DFT results

r2SCAN predicts that neutral O in an interstitial position in BNi2Pt in Cmcm (24-atom supercell) has a largest shift of a host atom of 0.534 Å.
HSE12s predicts that As3HfLaZn in P21/m has a density of states within about 0.4 eV of the Fermi level of 0.091 states/eV per atom.
r2SCAN gives Ba4Zn2As2BiSb in Pm an energy of formation of -1.06 eV/atom.
PBEsol gives PdTiZr in P4/mmm a computed band gap of 0.00 eV.
r²SCAN+D3(BJ) gives orthorhombic perovskite BiInO3 in Pna21 a volume of 14.0 Å³/atom. In experiments on it, the volume is 13.99 Å³/atom (diffraction).
SCAN+rVV10 predicts that Al2FeMn in P4/mmm has a density of states within about 0.4 eV of the Fermi level of 0.801 states/eV per atom, a spin polarisation near the Fermi level of -43.96 % and a largest spin moment on one atom of 3.079 μB.
HSE06 predicts that the (110) surface of SrCa2Au3 in P4/mmm (10.3 Å film) has a density of states within about 0.2 eV of the Fermi level of 0.579 states/eV per atom.
HSE03 predicts that La4NiPd in P4/mcc has a density of states within about 0.4 eV of the Fermi level of 0.974 states/eV per atom.
r²SCAN+SOC predicts that Cu8Ge2La4PSb5 in I-42m (remark: doubtful: it includes the strain energy of another functional's geometry) has an energy of mixing from La2Cu4GeSb3 and La2Cu4GeP3 in the P-4m2 structure of -2.712 meV/atom.
Stillinger-Weber (force field) gives ordered CdSe0.125Te0.875 in Pmm2 an elastic Debye temperature of 195.4 K.
BLYP gives the (001) surface of TaAsTe in Immm (19.3 Å film) a work function of 4.53 eV.
r2SCAN predicts that Zn substituting for Cu (6-fold site) in LaCu7O12 in Im-3 (1 in 14) has a density of states within about 0.4 eV of the Fermi level of 0.352 states/eV per atom.
PBEsol predicts that the tetragonal BaO2(100) surface (d_slab = 3.8 Å) has a surface energy of 0.70 J/m2.
vdW-DF3-opt2 predicts that the Co3SnTa2(10-10) surface in P63/mmc (d_slab = 12.9 Å) has a work function of 4.68 eV.
HSE06 gives the Al3AuPt2Zr3(10-10) surface in P-62m (d_slab = 5.9 Å) (remark: doubtful: it includes the strain energy of another functional's geometry) a surface energy of 2.17 J/m2.
HSE06 gives Zn at the Al position (site 1 of 5) in Al5As2GaP4 in P3m1 (5% Zn substitution) a computed widest gap near the Fermi level of 1.665 eV and a computed gap between filled and empty levels of 0.000 eV.
HSE06 gives the AgBiCl6Rb2(100) surface in I4/m (d_slab = 14.6 Å) an electron affinity of 3.39 eV.
r2SCAN gives Br5ClN2Y4 in Cm a density of 4.400 g/cm³, a mean distance to the nearest neighbour of 2.571 Å, a lattice constant a of 17.08 Å, a lattice constant b of 3.863 Å, a lattice constant c of 10.99 Å and a β of the conventional cell of 121.5 °.
r2SCAN gives Ba2YbReO6 in Fm-3m a lattice constant a of 8.335 Å.
HSE06 predicts that AlSn2Ti5 in I4/mcm has a density of states within about 0.4 eV of the Fermi level of 0.723 states/eV per atom.
HSE06 predicts that the ordered InP0.2As0.8(100) surface in Imm2 (d_slab = 4.3 Å) has a surface energy of 0.45 J/m2.
PBEsol predicts that the neutral Sb vacancy in ordered Ga0.25Al0.75Sb in I-42m (32-atom supercell) has a computed gap between filled and empty levels of 0.000 eV.
r2SCAN predicts that the CdHRb2Sb(010) surface in P21/m (d_slab = 7.1 Å) has an electron affinity of 1.61 eV.
PBEsol gives ReO3-type F3Sc a computed widest gap near the Fermi level of 6.263 eV and a computed gap between filled and empty levels of 6.263 eV.
LDA gives a sheet of VSn3SSe7 in Pm (2 layers) a work function of 5.78 eV.
BEEF-vdW gives Li substituting for Ge in In2Ge2O7 in Fd-3m (1 in 8) a net spin moment of the cell of 2.999 μB and a largest spin moment on one atom of 0.275 μB.
PET-MAD-S 1.6 (machine-learned potential) gives Na at the Sc position in CSc2 in P-3m1 (sublattice concentration 1/18) a substitution energy of 2.23 eV.
HSE06 predicts that the CsF6LiTi(11-20) surface in P312 (d_slab = 10.6 Å) has a surface energy of 0.47 J/m2.
r2SCAN predicts that the neutral Se vacancy (next to 1 Al and 1 Ga) in AlGa3In4Se8 in P-42m (32-atom supercell) has a mean outward shift of the defect site's first shell of neighbours of -0.234 Å and a largest shift of a host atom of 0.447 Å.
r²SCAN+SOC predicts that the Hf4PdRh(100) surface in Cmmm (d_slab = 9.2 Å) (remark: doubtful: it includes the strain energy of another functional's geometry) has a surface energy of 1.95 J/m2.
rVV10 predicts that a sheet of TaMo2Se6 in Cm (1 layer) has a cleavage energy of 0.50 J/m2.
r²SCAN+rVV10 gives Au substituting for Nb (12-fold site) in Nb5Se4 in I4/m (1 in 15) a density of states within about 0.4 eV of the Fermi level of 0.499 states/eV per atom.